Calculations on ordered In0.25Ga0.25Al0.5N [No. 25] with PBEsol yield a calculated direct band gap of 1.734 eV. With SevenNet-0 (machine-learned potential), we obtain for Be4Te3O [No. 215] a formation energy from the elements of -0.70 eV per atom. Calculations on Rb2TlInO4 [No. 10] (+2% biaxial strain in the (010) plane, other dimensions held) with PBEsol (remark: without LO-TO splitting) yield a highest-frequency Γ mode without LO–TO splitting of 431 cm^-1. In the lab, unstrained GaPO4 (P3121) shows a band gap of 7.1 eV. With HSE06, we obtain for gallium phosphate [No. 82] (+1% uniaxial strain along [110]) a calculated direct band gap of 7.019 eV, an E(ε) − E(0) of 0.012 meV/atom and a σ_uniaxial (tensile > 0) of 0.351 GPa. Calculations on Au5AgGa [P4/mmm] with PET-OMAD-S (machine-learned potential) yield a VRH shear modulus G of 21.33 GPa, a Young's modulus (Voigt–Reuss–Hill average) of 60.75 GPa, a second-order elastic constant C11 of 155.6 GPa, a second-order elastic constant C12 of 123.0 GPa, a second-order elastic constant C13 of 125.7 GPa and a second-order elastic constant C33 of 140.9 GPa. Calculations on AgPdAl2 [Fm-3m] with WC (remark: doubtful) yield an average band velocity magnitude at EF of 12.60 10⁵ m/s. Calculations on Sr2CaLaIr [No. 123] with HSE06 yield a second-order elastic constant C33 of 89.29 GPa, a second-order elastic constant C44 of 17.06 GPa, a νH of 0.264, a polycrystalline longitudinal sound velocity of 3.497 km s⁻¹, a transverse acoustic velocity vT in polycrystalline form of 1.981 km s⁻¹ and a Debye temperature from elastic wave velocities of 190.8 K. With EAM (force field), we obtain for TaAuCu [P-6m2] a VRH shear modulus G of 29.18 GPa, a Young's modulus (Voigt–Reuss–Hill average) of 81.86 GPa, a second-order elastic constant C11 of 170.2 GPa, a second-order elastic constant C12 of 120.8 GPa, a second-order elastic constant C13 of 98.47 GPa and a second-order elastic constant C33 of 310.5 GPa. With HSE06, we obtain for MgCdIn4O8 [F-43m] a calculated direct band gap of 3.074 eV. With BEEF-vdW, we obtain for LaYRu2Co2B4 [No. 21] a cell volume per atom of 14.0 Å³/atom. Calculations on NbMoPd [P4/nmm] with r²SCAN (remark: without LO-TO splitting) yield a highest-frequency Γ mode without LO–TO splitting of 266 cm^-1. Calculations on MoTeS4 [No. 10] with rVV10 (remark: doubtful: it relaxed to a cell whose proportions differ from the given one's by over 8%) yield a total magnetic moment per atom of 0.12 μ_B/atom. Calculations on RbSnSb [No. 156] with r²SCAN yield a formation energy from the elements of -0.42 eV per atom. Measurements on RbScO2 (P63/mmc) find a volume of 14.63 Å³/atom (diffraction). With PBEsol, we obtain for RbScO2 [P4/nmm] a cell volume per atom of 17.3 Å³/atom. With SOGGA, we obtain for CaSn2As [P4/mmm] (remark: without LO-TO splitting) a highest-frequency Γ mode without LO–TO splitting of 193 cm^-1. Calculations on D019 Fe3Ga [P63/mmc] (+1.6% uniaxial strain along [0001]) with HSE06 (remark: doubtful) yield a frequency of the lowest Γ-point optical mode (negative values denote imaginary frequencies) of 80.87 cm^-1. Calculations on ordered Sr0.5Ca0.5CdSn [No. 156] with PBEsol (remark: without LO-TO splitting) yield a highest-frequency Γ mode without LO–TO splitting of 178 cm^-1. Calculations on ordered LaHf0.5Zr0.5NO2 [No. 5] with MGGAC yield a direction-averaged hole mass mh (harmonic mean) of 1.305 m0. Calculations on Mg3PtZn3Ge2 [P-62m] with PBEsol yield a second-order elastic constant C33 of 124.2 GPa, a second-order elastic constant C44 of 24.42 GPa, a νH of 0.348, a polycrystalline longitudinal sound velocity of 4.214 km s⁻¹, a transverse acoustic velocity vT in polycrystalline form of 2.035 km s⁻¹ and a Debye temperature from elastic wave velocities of 264.6 K. Calculations on TiO [P-62m] (-2.4% biaxial strain in the (10-10) plane) with LDA yield an average DOS within approximately ±0.2 eV of the Fermi level of 0.140 states/eV per atom, an E(ε) − E(0) of 18.70 meV/atom and a mean biaxial stress (tension positive) of -13.04 GPa. Calculations on Sc3Ru2Rh [No. 164] with optB88-vdW (remark: doubtful: it includes the strain energy of another functional's geometry) yield a formation energy referenced to the Pm-3m phases of ScRh and ScRu of -24.68 meV/atom. Calculations on VPd [P4/mmm] with PBEsol yield a cell volume per atom of 13.6 Å³/atom. Calculations on KLiMgSe2 [No. 119] with r2SCAN0 yield a calculated energy band gap of 4.45 eV. With r²SCAN, we obtain for spinel CuGa2O4 [Fd-3m] (remark: doubtful: the cell's symmetry or starting geometry may have kept it from a lower structure) an average DOS within approximately ±0.4 eV of the Fermi level of 0.422 states/eV per atom and a maximum phonon frequency at Γ (simulation cell) of 682.5 cm^-1. Calculations on ordered AuGaSe1.5Te0.5 [No. 160] with HSE06+D3(BJ) yield a calculated energy band gap of 0.00 eV. As measured, VAu2 (Cmcm) has a volume of 15.93 Å³/atom (diffraction). Calculations on VAu2 [Immm] with r²SCAN (remark: not the ground state; doubtful: it relaxed to a cell whose proportions differ from the given one's by over 8%) yield a cell volume per atom of 16.7 Å³/atom. With AM05, we obtain for Zr4GaSiC2 [P-6m2] a cell volume per atom of 16.2 Å³/atom. With r2SCAN+D3(BJ), we obtain for ordered Ga0.5Al0.5P [No. 160] (+1.5% biaxial strain in the (0001) plane) an E(ε) − E(0) of 5.680 meV/atom and a mean biaxial stress (tension positive) of 2.989 GPa. Calculations on SrBi2Se6 [No. 162] with r²SCAN yield a formation energy from the elements of -0.48 eV per atom. With r²SCAN, we obtain for Cs4AuIBrCl [No. 10] (remark: doubtful) a CBM effective mass of 0.68 m0. Calculations on YMn2Ga2C [No. 123] with WC (remark: doubtful: it includes the strain energy of another functional's geometry) yield a formation energy from the elements of -0.37 eV per atom. With PET-OMat-S (machine-learned potential), we obtain for CuInSn [No. 216] a formation energy from the elements of -0.01 eV per atom.